Calculated properties

Crystal; Symmetry; System; Theory; Remark; Calculated band gap [eV]; measured
tetragonal La4HfAs5(100) slab; I4, tetragonal; 4.7 Å thick film; HISS; -; 0.0; -
trigonal Ru3RhPt2(11-20) slab; P3m1, trigonal; 5.4 Å thick film; r²SCAN+D3(BJ); -; 0.0; -
CaCu9Cd2; -; thin (100)-oriented layer, around 8 Å in thickness; hybrid DFT (HSE06); -; 0.0; -
hexagonal Zr3RhGa5(10-10) slab; P-62m, hexagonal; 11.4 Å thick film; HISS; -; 0.0; -
Ta5W4Zn; P4/mmm; (101) surface, 12.7 Å film; r²SCAN+SOC; -; 0.0; -
triclinic K4In4As3P; P1, triclinic; -; DD-RSH-CAM; -; 1.0; -
Fe2Ru4MgGa; P4/mmm; -; DFT (r2SCAN); -; 0.0; -
orthorhombic ScTi2Sb; Cmcm, orthorhombic; -; HLE17; -; 0.0; -
tetragonal In4SbSe3(100) slab; I4/mmm, tetragonal; 11.8 Å thick film; hybrid DFT (HSE06); -; 0.0; -
delafossite ScAgO2; -; -; DFT (LDA); -; 2.1; optical gap = 3.8 eV (powder, diffuse reflectance)
CsRbO2Cl; Cm; (010) surface, 4.9 Å film; r²SCAN+D3(BJ); -; 0.0; -
Pb8S4TeSe3; -; sheet; DFT (LDA); -; 1.3; -
Pt2ZnGa2; P4/mbm; (100) surface, 3.5 Å film; DFT (PBEsol); -; 0.0; -
GaBr2; -; (001) film, about 10 Å thick; hybrid DFT (HSE06); -; 4.0; -
hexagonal TiPdSi(10-10) slab; P-62m, hexagonal; 3.7 Å thick film; MS-B86bl; -; 0.0; -
tetragonal La2NBi(100) slab; P4/nmm, tetragonal; 4.8 Å thick film; hybrid DFT (HSE06); -; 1.1; -
trigonal FePd2O6; P-31m, trigonal; -; r²SCAN+rVV10; -; 0.0; -
monoclinic CoAgRu; P2/m, monoclinic; -; hybrid DFT (HSE06); -; 0.0; -
orthorhombic V2MoB4; Immm, orthorhombic; -; OFR2; -; 0.0; -
A15 W(110) slab; -; 8.0 Å thick film; DFT (r2SCAN); -; 0.0; bulk W (β, Pm-3n): band gap = 0 eV (a metal, no gap)
Zr3Ag5; -; thin (110)-oriented layer, around 7 Å in thickness; hybrid DFT (HSE06); -; 0.0; -
rhombohedral PbSnPo2; R-3m, rhombohedral; -; DFT (PBEsol); -; 0.0; -
Pt2Ni8Ga; C2/m; (100) surface, 12.3 Å film; HSEsol; -; 0.0; -
CsAgBr2; -; thin (100)-oriented layer, approximately 10 Å thick, with Li on the outermost Ag sites; DFT (PBEsol); -; 2.7; -
Au8Sb; -; thin (110)-oriented layer, around 13 Å in thickness; hybrid DFT (HSE06); -; 0.0; -
tetragonal MgHfZn(100) slab; P4/nmm, tetragonal; 8.0 Å thick film; optB88-vdW; -; 0.0; -
rhombohedral Nb2V3Mo2(10-11) slab; R-3m, rhombohedral; 3.7 Å thick film; DFT (r2SCAN); -; 0.0; -
rhombohedral AlBN2; R3m, rhombohedral; -; GW (G0W0@r²SCAN); -; 4.6; -
cubic SrMgLaIn; F-43m, cubic; -; HSE03; -; 0.0; -
triclinic InGa3PSb3; P1, triclinic; -; DFT (PBEsol); doubtful: it relaxed to a cell whose proportions differ from the given one's by over 8%; 0.0; -
monoclinic HgTe; C2, monoclinic; -; hybrid DFT (HSE06); -; 0.8; HgTe (zincblende, F-43m): band gap = 0.0 eV (298 K, zero-gap, direct)
cubic Fr3FeF6; Fm-3m, cubic; -; hybrid DFT (HSE06); -; 5.1; -